Simulation summary

1. Cd2CuGaS4 [I-42m, no. 121], (100) biaxial strain, ε = -1.2%: DFT (PBE) (remark: without LO-TO splitting) highest optical phonon frequency at Γ 311 cm^-1
2. GaP [R-3m, no. 166]: DFT (PBEsol) (remark: without LO-TO splitting) highest optical phonon frequency at Γ 459 cm^-1; vs observed: GaP (F-43m): highest zone-centre phonon = 366 cm⁻¹ (300 K, infrared reflectivity)
3. SeTeW [P-3m1, no. 164], (0001) biaxial strain, ε = -1%: rev-vdW-DF2 (remark: without LO-TO splitting) highest optical phonon frequency at Γ 278 cm^-1
4. Mo2Ta3 [Fmmm, no. 69]: EAM (force field) (remark: without LO-TO splitting) highest optical phonon frequency at Γ 248 cm^-1
5. Na2NiF6 [Fm-3m]: DFT (PBEsol) (remark: without LO-TO splitting) highest optical phonon frequency at Γ 667 cm^-1
6. MgO6Ta2 [Cmmm, no. 65]: SevenNet-0 (machine-learned potential) (remark: without LO-TO splitting) highest optical phonon frequency at Γ 842 cm^-1
7. Bi2Te3, sheet, strained -1% along both in-plane axes: PET-OMat-S+D3(BJ) (machine-learned potential) (remark: without LO-TO splitting) highest optical phonon frequency at Γ 152 cm^-1
8. Bi2GeSb2Te7 [P-3m1, no. 164]: rVV10 (remark: without LO-TO splitting) highest optical phonon frequency at Γ 154 cm^-1